Calculated properties

orthorhombic TiHf2 [#65] by optB88-vdW -> calculated band gap Eg 0.00 eV
tetragonal Ta3ZrW2 [#123], +2% [001] uniaxial strain by HSE06 hybrid DFT -> calculated band gap Eg 0.00 eV
GeSi3 [P-4m2], -1.5% biaxial strain in the (001) plane by rSCAN -> calculated band gap Eg 0.37 eV
La4Ti3O12 [R-3], +1.2% biaxial strain in the (11-20) plane by HSE06 hybrid DFT -> calculated band gap Eg 4.57 eV; vs experiment: unstrained La4Ti3O12 (R-3): band gap 3.95 eV (powder, diffuse reflectance onset)
cubic TiPdNiIn [#216] by HSE06 hybrid DFT -> calculated band gap Eg 0.00 eV
hexagonal Rh4CuAl5 [#187] by r2SCAN meta-GGA -> calculated band gap Eg 0.00 eV
TiW5Al2C4 [P3m1] by HSE06 hybrid DFT -> calculated band gap Eg 0.00 eV
tetragonal Ga4BiSb3 [#107] by HSE06+D3(BJ) -> calculated band gap Eg 0.00 eV
TaAlW6 [P4/mmm] by HSE06 hybrid DFT -> calculated band gap Eg 0.00 eV
TiSiO4 [I-4] by DD-r2SCANH -> calculated band gap Eg 8.44 eV
cubic Ti6PdSn [#200] by SCAN+rVV10 -> calculated band gap Eg 0.00 eV
hexagonal V2AlO [#194] by HSE12 -> calculated band gap Eg 0.00 eV
tetragonal CaSc2AlO [#123] by AM05 -> calculated band gap Eg 0.00 eV
Co2AsPO8 [P-1] by PBEsol0 -> calculated band gap Eg 4.90 eV
CsNaCd2Sb2 [P-3m1] by sX-LDA (remark: doubtful: the gap is so narrow that the bands may be crossed or inverted) -> calculated band gap Eg 0.11 eV
rhombohedral ordered In0.2Al0.8P [#160], +0.5% equibiaxial strain in (0001) by HSE06 hybrid DFT -> calculated band gap Eg 1.85 eV
SrCaMgPAs [Cmc21] by r2SCAN+rVV10 -> calculated band gap Eg 1.55 eV
MoSTe [R3m], -1% biaxial strain in the (0001) plane by PBEsol+DMFT -> calculated band gap Eg 0.61 eV
monoclinic CoFBr [#11] by HISS -> calculated band gap Eg 4.46 eV
rhombohedral ordered TiNiGe0.5Si0.5 [#160] by r2SCAN meta-GGA -> calculated band gap Eg 0.81 eV
rhombohedral Nb2Ni3Co [#166] by r2SCAN meta-GGA -> calculated band gap Eg 0.00 eV
tetragonal MoAlC [#129], using the NbAlC cell parameters by HSE06 hybrid DFT -> calculated band gap Eg 0.00 eV
Sc2Ir3Ga [R-3m], on the lattice of Y2Ir3Ga by HISS -> calculated band gap Eg 0.00 eV
monoclinic SnPbGe4S2Te4 [#8], +1.5% equibiaxial strain in (001) by HSE06 hybrid DFT -> calculated band gap Eg 0.73 eV